Computed values

## Fe5Co6In (Immm, #71), (001) biaxial strain, ε = +0.8%
DFT (PBEsol) results
volume: 11.7 Å³/atom

## TlVF8 (Amm2, #38), +2% [001] uniaxial strain
DFT (PBEsol) results
volume: 13.6 Å³/atom

## Nb2SSeTe2 (P3m1), P3m1 order with 27% unlike pairs
r²SCAN+D3(BJ) results
volume: 23.8 Å³/atom

## YFeIrSi2 (I-4m2), -1% biaxial strain in the (001) plane
hybrid DFT (HSE06) results
volume: 15.3 Å³/atom

## güggenite (MgCu2O3), +1% [100] uniaxial strain
optPBE-vdW results
volume: 10.4 Å³/atom
measured: unstrained MgCu2O3 (Pmmn): volume = 9.94 Å³/atom (diffraction)

## NaZn2AlSe4 (Aem2, #39)
N12 results
volume: 24.3 Å³/atom

## Fe3Al (Fm-3m, #225)
PET-OMat-S (machine-learned potential) results
volume: 11.7 Å³/atom

## Ti4CoCu8Al3 (P4/mmm, #123), at 8 gigapascals
EAM (force field) results
volume: 13.2 Å³/atom

## Ti6W5Rh (Immm)
SevenNet-l3i5 (machine-learned potential) results
volume: 15.8 Å³/atom

## Ta2MoO8 (Cmm2, #35)
DFT (PBEsol) results
volume: 13.8 Å³/atom

## Ti4NbN4 (I4/m, #87)
r²SCAN+SOC results
volume: 10.7 Å³/atom

## ordered Al0.5Ga0.5Te (Cm, #8), (001) biaxial strain, ε = -1.5%
rVV10 results
volume: 31.3 Å³/atom

## RbKZnSe (F-43m, #216)
AM05 results
volume: 30.7 Å³/atom

## SiGeC2 (P3m1)
SevenNet-l3i5 (machine-learned potential) results
volume: 11.3 Å³/atom

## Ca3Ga2O6 (I4/mmm, #139), -1% [100] uniaxial strain
DFT (r2SCAN) results
volume: 12.3 Å³/atom

## ZrS (P4/nmm)
MACE-MPA-0 (machine-learned potential) results
volume: 18.1 Å³/atom
measured: volume = 19.88 Å³/atom (diffraction)

## stannite-type Ag2ZnGeS4
PET-OMAD-S (machine-learned potential) results
volume: 20.9 Å³/atom

## Ag4Ge2S4TeSe (Cm, #8), (001) biaxial strain, ε = +2%
DFT (PBEsol) results
volume: 24.0 Å³/atom

## TiGe3 (Cmcm, #63)
DFT (PBEsol) results
volume: 16.4 Å³/atom

## Bi2YS4Cl (C2/m), at 1.5 GPa
hybrid DFT (HSE06) results
volume: 23.8 Å³/atom

## Cs2RbKCd4Sb4 (C2/m, #12), at 6 gigapascals
DFT (r2SCAN) results
remark: doubtful: the cell's symmetry or starting geometry may have kept it from a lower structure
volume: 29.4 Å³/atom

## ordered Hf0.5Zr0.5N (C2/m, #12), (001) biaxial strain, ε = -1%
PET-OMAD-S (machine-learned potential) results
volume: 11.4 Å³/atom

## Sn4CSi3 (Amm2, #38)
GFN1-xTB (tight binding) results
volume: 23.2 Å³/atom

## Ca2PtO4 (Cmmm, #65)
MACE-MPA-0 (machine-learned potential) results
volume: 14.6 Å³/atom

## Ca3ScNSb2 (Immm, #71), +1% [010] uniaxial strain
BEEF-vdW results
volume: 25.0 Å³/atom

## MoSiGe (P3212, #153), (11-20) biaxial strain, ε = -0.75%
DFT (PBEsol) results
volume: 13.9 Å³/atom

## Zr2WNb2C5 (R-3m, #166)
DFT (PBEsol) results
volume: 11.4 Å³/atom

## rock-salt SnTe (Fm-3m), -0.8% uniaxial strain along [001]
HSE12 results
volume: 31.7 Å³/atom
measured: unstrained SnTe (Fm-3m): volume = 31.45 Å³/atom (diffraction)

## Ir4CuPt3 (Fmm2, #42)
BEEF-vdW results
volume: 14.9 Å³/atom

## alpha-LiIO3
DFT (PBEsol) results
volume: 12.8 Å³/atom
measured: volume = 13.44 Å³/atom (diffraction)

## In2Al5P6As (R3m, #160)
PET-OMAD-S (machine-learned potential) results
volume: 22.1 Å³/atom

## Tl2MnSnTe4 (I-42m, #121), (001) biaxial strain, ε = +1%
DFT (PBEsol) results
volume: 30.5 Å³/atom
measured: unstrained Tl2MnSnTe4 (I-42m): volume = 31.72 Å³/atom (175 K, diffraction)